Computed values

Zr2NbCN2 (P-3m1) was studied in PET-OMat-S (machine-learned potential), where its cell volume per atom equals 12.0 A^3/atom.
Within PET-OMat-S (machine-learned potential), MnNiP (#189) is found to have a cell volume per atom of 11.3 A^3/atom.
Within PBE, TaRhCo$_2$ (#123) (biaxial ε$_∥$ = +0.75%, (100) plane) is found to have a cell volume per atom of 13.1 A^3/atom.
Within PBE+D3, In2TeSe (R3m) is found to have a cell volume per atom of 33.5 A^3/atom.
Within PBEsol, cubic SrVO3 (Pm-3m) (+0.5% biaxial strain in the (111) plane) is found to have a cell volume per atom of 11.1 A^3/atom. Experiment gives unstrained SrVO3 (Pm-3m) a volume of 11.33 Å³/atom (diffraction).
Within PBE, YFeGe$_3$ (#65) is found to have a cell volume per atom of 18.6 A^3/atom.
Ba2SrHf3O9 (P4/mmm) was studied in MACE-MPA-0 (machine-learned potential), where its cell volume per atom equals 14.6 A^3/atom.
Within PBE, A15 V$_3$Sb is found to have a cell volume per atom of 15.0 A^3/atom. Experiment gives it a volume of 15.07 Å³/atom (diffraction).
Within MEAM (force field), PtFe (R-3m) (-1% biaxial strain in the (0001) plane) (remark: not the ground state) is found to have a cell volume per atom of 13.5 A^3/atom. As measured, unstrained PtFe (P4/mmm) has a volume of 13.70 Å³/atom (diffraction).
In$_2$GaAlSb$_4$ (#42) was studied in PET-OMat-S (machine-learned potential), where its cell volume per atom equals 33.2 A^3/atom.
Sb$_4$O$_3$S$_3$ (#5) was studied in PBE+D3(BJ), where its cell volume per atom equals 21.6 A^3/atom.
Within PBE, CuMn2BiTe4 (Cm) (+3% biaxial strain in the (010) plane) is found to have a cell volume per atom of 33.8 A^3/atom.
WMoS$_4$ (#164) (biaxial ε$_∥$ = -1%, (0001) plane) was studied in LDA, where its cell volume per atom equals 16.6 A^3/atom.
Within PBE+U, NiVF$_5$ (#15) is found to have a cell volume per atom of 13.1 A^3/atom.
Within CHGNet 0.3.0 (machine-learned potential), SnGeSTe (#160) (biaxial ε$_∥$ = -3.6%, (0001) plane) is found to have a cell volume per atom of 26.3 A^3/atom.
Within PBEsol, In$_2$AlAs$_3$ (#156) is found to have a cell volume per atom of 26.4 A^3/atom.
TlBi (#123) was studied in PBE, where its cell volume per atom equals 32.4 A^3/atom.
Within EAM (force field), titanium (Ti) (#225) is found to have a cell volume per atom of 17.9 A^3/atom. In the lab, Ti (P63/mmc) shows a volume of 17.64 Å³/atom (diffraction).
Within PBE, PbCdSeTe (#38) (at 2 GPa) is found to have a cell volume per atom of 29.5 A^3/atom.
ZrW$_2$VSi$_4$ (#25) (at 4 GPa) was studied in PET-OMat-S (machine-learned potential), where its cell volume per atom equals 15.1 A^3/atom.
Heusler Ni$_2$ZnGe was studied in r2SCAN, where its cell volume per atom equals 11.8 A^3/atom.
Within PBEsol, Hf3Si3N8 (C2) is found to have a cell volume per atom of 11.5 A^3/atom.
Within r2SCAN+rVV10, GeSi$_3$C$_4$ (#25) is found to have a cell volume per atom of 11.3 A^3/atom.
Within PBEsol, monoclinic InGaO3 (C2/m) (-1.5% uniaxial strain along [010]) is found to have a cell volume per atom of 12.3 A^3/atom. As measured, unstrained InGaO3 (P63/mmc) has a volume of 11.42 Å³/atom (diffraction).
Within PBEsol, InAuP$_2$ (#160) is found to have a cell volume per atom of 22.9 A^3/atom.
MoSeTe (#160) was studied in PBE+D3(BJ), where its cell volume per atom equals 21.6 A^3/atom.
Within rev-vdW-DF2, SnPbS$_2$ (#31) is found to have a cell volume per atom of 25.5 A^3/atom.
NiPd$_3$Ge$_4$ (#6) (biaxial ε$_∥$ = -1.2%, (001) plane) was studied in PBEsol, where its cell volume per atom equals 15.0 A^3/atom.
CoNi$_2$Pd$_2$ (#160) was studied in PET-OMat-S (machine-learned potential), where its cell volume per atom equals 12.8 A^3/atom.
Within PBEsol, alpha-tungstia (#129) is found to have a cell volume per atom of 13.9 A^3/atom. When it is measured, the volume is 13.83 Å³/atom (diffraction).
Within PET-MAD-S 1.6 (machine-learned potential), Al$_2$TaNbO$_8$ (#8) (+2% [100] uniaxial strain) is found to have a cell volume per atom of 12.0 A^3/atom.
NbSi$_3$C$_2$Ge$_2$ (#38) was studied in GFN1-xTB (tight binding) (remark: doubtful: it relaxed to a cell whose proportions differ from the given one's by over 8%), where its cell volume per atom equals 16.3 A^3/atom.